1. Mn₄CrO₁₀H₅ (Cm): r2SCAN+rVV10 (remark: the magnetic order is undecided) largest atomic moment 3.21 μB, magnetisation 0.19 T, lead of parallel spins over the best other order -42 meV per magnetic atom
2. LuTe (P-6m2): DFT (r2SCAN) largest atomic moment 0.29 μB, magnetisation 0.17 T, size of the spin polarisation at Fermi level 32 %, lead of parallel spins over the best other order 11.9 meV per magnetic atom
3. rock-salt chromium nitride: DFT (r2SCAN) largest atomic moment 2.33 μB, magnetisation 0.00 T, lead of parallel spins over the best other order -249 meV per magnetic atom [experiment: ordered moment = 2.4 μB (for Cr, in the orthorhombic phase below the Néel point, by neutron diffraction)]
4. Sr3TiBi5 (P63/mcm): r2SCAN+rVV10 (remark: the magnetic order is undecided) largest atomic moment 0.28 μB, magnetisation 0.00 T, size of the spin polarisation at Fermi level 0.0 %, lead of parallel spins over the best other order -1 meV per magnetic atom
5. Ru₂Mg₂Ge (I4/mmm): DFT (r2SCAN) (remark: the magnetic order is undecided) largest atomic moment 0.32 μB, magnetisation 0.10 T, size of the spin polarisation at Fermi level 66 %, lead of parallel spins over the best other order 2 meV per magnetic atom
6. manganese bismuth (P6₃/mmc): DFT (PBE) largest atomic moment 3.59 μB, magnetisation 0.88 T, size of the spin polarisation at Fermi level 1 %, lead of parallel spins over the best other order 82 meV per magnetic atom [experiment: ordered moment = 4.18 μB (for Mn, 10 K, neutron powder diffraction), saturation magnetisation = 0.848 T (extrapolated to 0 K)]
7. Sc3Mg (P63/mmc): DFT (r2SCAN) (remark: the magnetic order is undecided) largest atomic moment 0.39 μB, magnetisation 0.21 T, size of the spin polarisation at Fermi level 23 %, lead of parallel spins over the best other order 2 meV per magnetic atom
8. RuBaC (P4₂/mmc): r2SCAN+rVV10 (remark: the magnetic order is undecided) largest atomic moment 0.15 μB, magnetisation 0.05 T, size of the spin polarisation at Fermi level 16 %, lead of parallel spins over the best other order 3.5 meV per magnetic atom
9. CoBe3 (Pm-3m): DFT (r2SCAN) largest atomic moment 1.17 μB, magnetisation 0.00 T, size of the spin polarisation at Fermi level 0.0 %, lead of parallel spins over the best other order -72 meV per magnetic atom
10. KYbAu2Sb2 (P-3m1): r2SCAN+rVV10 (remark: the magnetic order is undecided) largest atomic moment 0.34 μB, magnetisation 0.03 T, size of the spin polarisation at Fermi level 81 %, lead of parallel spins over the best other order 3 meV per magnetic atom
11. RbPd4S2 (Cmmm): r2SCAN+rVV10 (remark: the magnetic order is undecided) largest atomic moment 0.08 μB, magnetisation 0.04 T, size of the spin polarisation at Fermi level 10 %, lead of parallel spins over the best other order 1 meV per magnetic atom
12. RbFeZnAs2 (I-4m2): hybrid DFT (HSE06) largest atomic moment 3.57 μB, magnetisation 0.00 T
13. FeYLa₂N₄ (Pmmm): DFT (r2SCAN) largest atomic moment 2.24 μB, magnetisation 0.00 T, size of the spin polarisation at Fermi level 0.0 %, lead of parallel spins over the best other order -210.3 meV per magnetic atom
14. LaCo3Ni2 (P6/mmm): DFT (r2SCAN) (remark: the magnetic order is undecided) largest atomic moment 1.80 μB, magnetisation 0.69 T, size of the spin polarisation at Fermi level 65 %, lead of parallel spins over the best other order 1 meV per magnetic atom
15. IrLaSe (P4/nmm): DFT (r2SCAN) (remark: the magnetic order is undecided) largest atomic moment 0.79 μB, magnetisation 0.13 T, size of the spin polarisation at Fermi level 45 %, lead of parallel spins over the best other order -0.1 meV per magnetic atom
16. HfU₂ (P6/mmm): DFT (r2SCAN) largest atomic moment 1.13 μB, magnetisation 0.00 T, size of the spin polarisation at Fermi level 0.0 %, lead of parallel spins over the best other order -7 meV per magnetic atom